First-principles data

Calculations on TiGaSb (1 0 0) (space group Fdd2) (5.3 Å thin film) with DFT (PBEsol) yield a work function Φ of 4.46 eV.
Calculations on a 2D sheet of Ge2SSe (space group Pmc21) (4 ML) with HSE06@PBE (remark: doubtful) yield an ionization potential of 4.72 eV. When Ge2SSe (alloy, Pnma) is measured, the ionisation energy is 5.6 eV (XPS).
Calculations on A7 Sb (0001) (14.7 Å thin film) with DFT (PBE) yield a work function Φ of 4.20 eV. In experiments on Sb (rhombohedral, R-3m), the work function is 4.6 eV.
With DFT (PBE), we obtain for Ta_Ti in cubic SrTiO3 (space group Pm-3m) (1 of 8 replaced) (remark: doubtful) an energy of substitution of 0.50 eV.
With DFT (LDA), we obtain for Bi3V3N8 (space group Pm) a length of lattice vector a of 7.463 angstrom, a unit-cell edge length b of 3.292 angstrom and a c-axis lattice parameter of 8.660 angstrom.
With DFT (PBEsol), we obtain for the (11-20) surface of GePb3C3Sn (space group P3m1) (9.9 Å film) an electron affinity χ of 4.55 eV.
With DFT (r2SCAN), we obtain for NiCu2Al (1 1 0) (space group F-43m) (4.0 Å thin film) a calculated E_gap of 0.00 eV.
With DFT (PBEsol), we obtain for Cr substituting for Re in W6Re (space group P-1) (1 in 4) a length of lattice vector a of 2.722 angstrom, a unit-cell edge length b of 4.434 angstrom, a c-axis lattice parameter of 9.270 angstrom, an avg. dopant–NN distance (8 neighbors) of 2.687 angstrom and a volume change per atom of -0.624 %.
Calculations on v_As^0 in RuSbAs (space group Pmn21) (-1% biaxial strain in the (010) plane of the ordered structure, 24-atom supercell, referenced to the pure elements) with DFT (r2SCAN) (remark: doubtful: it includes the strain energy of another functional's geometry) yield an E_f of 3.71 eV.
Calculations on a neutral Mo-on-S antisite in 2H-MoSSe (space group P63mc) (24-atom cell) with rev-vdW-DF2 yield a calculated energy gap between occupied and unoccupied states of 0.000 eV.
With DFT (r2SCAN), we obtain for Ba3Ti2NbO9 (space group P-3m1) a density of states within about 0.4 eV of the Fermi energy of 0.200 states/eV per atom.
With DFT (PBEsol), we obtain for the (001) surface of rock-salt BaSe (space group Fm-3m) (13.1 Å film) an ionization potential of 4.25 eV. In the lab, BaSe (cubic, Fm-3m) shows an ionisation energy of 4.7 eV (298 K, photoelectric threshold).